Computed values

Q: What does LDA give for IrPd4Zn5 [P4/mmm]?
A: The mean density of states in a window of roughly ±0.2 eV centred on EF is 0.272 states/eV per atom.

Task: estimate the TM result for cubic RuCrNb₂ [No. 225] (remark: doubtful).
Answer: Fermi-surface average of vF 3.817 10⁵ m/s

Task: estimate the HSE result for orthorhombic Al₂In₂NAs₃ [No. 65].
Answer: mean density of states in a window of roughly ±0.2 eV centred on EF 0.250 states/eV per atom

Q: What does HSE give for Ruddlesden–Popper Nb₂SrLi₂O₇ [No. 139]?
A: The average volume per atom is 11.7 Å³/atom.
In the lab, it shows a volume of 11.76 Å³/atom (diffraction).

Q: What does GGA-PBEsol give for CdHgZn2Te4 [Aem2] (Cm order with 62% unlike pairs)?
A: The average volume per atom is 31.0 Å³/atom.

Task: estimate the PET-OMAD-S (machine-learned potential) result for trigonal Ga₆Au₃Pd [No. 156] (at p = 12 GPa).
Answer: average volume per atom 16.4 Å³/atom

Task: estimate the HSE result for trigonal SnFe₂ [No. 164].
Answer: compression modulus 100 GPa

Task: estimate the SevenNet-0+D3(BJ) (machine-learned potential) result for tetragonal SbOBr [No. 129].
Answer: average volume per atom 19.9 Å³/atom

Task: estimate the HSE result for Y2MnZrS6 [R3] (+0.8% biaxial strain in the (10-10) plane).
Answer: max. atomic spin moment ms 4.515 μ_B, strain energy per atom 0.832 meV/atom and average in-plane stress (σxx + σyy)/2 (tensile > 0) 0.787 GPa

Q: What does r²SCAN give for Hf4ZrSnN8 [Amm2]?
A: The average volume per atom is 12.0 Å³/atom.

Task: estimate the r²SCAN result for tetragonal Ni₃Fe₄ [No. 139] (ε_[001] = -3.6%, uniaxial).
Answer: total magnetic moment per atom 1.89 Bohr magnetons per atom

Task: estimate the HSE06+D3(BJ) result for triclinic C₄H₁₂Br₆O₄Ta₂ [No. 2] (at p = 0.5 GPa) (remark: without LO-TO splitting).
Answer: highest phonon wavenumber at q = 0 (without LO–TO splitting) 3202 1/cm

Q: What does MS0 give for hexagonal NiRbCsC₂ [No. 187]?
A: The formation energy is 0.19 eV/atom.

Task: estimate the r²SCAN result for trigonal Al₃Ga₃As₂Sb₄ [No. 156] ((101̄0) plane strained biaxially by -0.8%).
Answer: average volume per atom 26.9 Å³/atom

Task: estimate the HSE result for Ta4Pd3Au [Pm] (+1% biaxial strain in the (100) plane, other dimensions held).
Answer: mean density of states in a window of roughly ±0.2 eV centred on EF 0.512 states/eV per atom

Task: estimate the PET-MAD-S 1.6 (machine-learned potential) result for rhombohedral Al₄In₃P₄As₃ [No. 160] (at p = 6 GPa).
Answer: average volume per atom 22.0 Å³/atom